Q: What does r²SCAN+rVV10 give for cubic rocksalt (B1) AlN with calcium and hafnium substituting 25% and 25% of the cations, respectively (zero external stress, random alloy modelled by one Al$_{24}$Ca$_{12}$Hf$_{12}$N$_{48}$ SQS) (remark: not checked against measurements)?
A: The lattice constant a is 4.443 Å.

Task: estimate the DFT-LDA result for rutile-phase TiO$_2$ containing 2 Zn and 4 Ta in place of Ti atoms per 12 formula units (lowest arrangement found, stress-free, space group Cmm2, the ideal rutile cell's axes a ≤ b) (remark: not checked against measurements).
Answer: lattice constant a 4.621 Å, lattice constant b 4.621 Å, lattice constant c 2.995 Å, volume per formula unit 31.98 Å³ and largest deviation of a cell angle from 90° 0.2 degrees

Q: What does r²SCAN give for CaO$_4$Pd$_3$ [Pm$\bar{3}$n, cubic]?
A: The lattice constant a is 5.761 Å.
As measured, CaO4Pd3 (Pm-3n) has a = 5.747 Å (cubic NaPt3O4 type, powder, diffraction).

Task: estimate the r²SCAN result for Ir$_3$ScSi$_7$ [R$\bar{3}$c, rhombohedral].
Answer: lattice constant a (hexagonal axes) 7.523 Å and lattice constant c (hexagonal axes) 19.904 Å